First-principles data

Compound  Space group  Case  Method  Result  experimental value
inverse perovskite InTi$_{3}$N  -  -  r²SCAN  a-axis length 4.188 Å; density 6.160 g/cc; average nearest-neighbor distance 2.267 Å; shortest Ti–X distance (X in the first shell) 2.094 Å; distance from Ti to its farthest first-shell neighbor 2.094 Å  a = 4.19 Å (powder), density = 6.15 g/cm³ (cubic, X-ray density)
SnPb$_{4}$S$_{2}$Se$_{3}$  R-3m  -1% biaxial strain in the (0001) plane  r²SCAN  a-axis length 4.246 Å; c-axis lattice parameter 53.08 Å; density 7.505 g/cc; average nearest-neighbor distance 3.000 Å; shortest Pb–X distance (X in the first shell) 2.987 Å; distance from Pb to its farthest first-shell neighbor 3.073 Å  -